Calculated properties

At the HSE06 hybrid DFT level, Co4PdPt (No. 8) shows a theoretical energy band gap of 0.00 eV. At the HSE06 hybrid DFT level, Y2BiC2 (No. 139) (on the lattice of Y2BiO2) shows a theoretical energy band gap of 0.00 eV. At the HISS level, Cu3Au-type Ni3In shows a theoretical energy band gap of 0.00 eV. Experiment gives Ni3In (P63/mmc) a band gap of 0 eV (a metal, no gap). At the HSE03 level, TiGa3 (No. 221) shows a theoretical energy band gap of 0.00 eV. Measurements on TiGa3 (tetragonal, I4/mmm) find a band gap of 0 eV (a metal, no gap). At the HSEsol level, MgZr2Pt9 (No. 123) (-1% biaxial strain in the (110) plane) shows a theoretical energy band gap of 0.00 eV. According to rVV10, carbon dioxide (No. 60) has a theoretical energy band gap of 6.25 eV. According to DFT (PBEsol), Rb3TcO4 (No. 121) (+1% uniaxial strain along [100]) has a theoretical energy band gap of 0.90 eV. According to HSE06+D3(BJ), C9H5N (No. 2) (+1.5% biaxial strain in the (010) plane) (remark: doubtful: the cell may not be fully relaxed) has a theoretical energy band gap of 3.85 eV.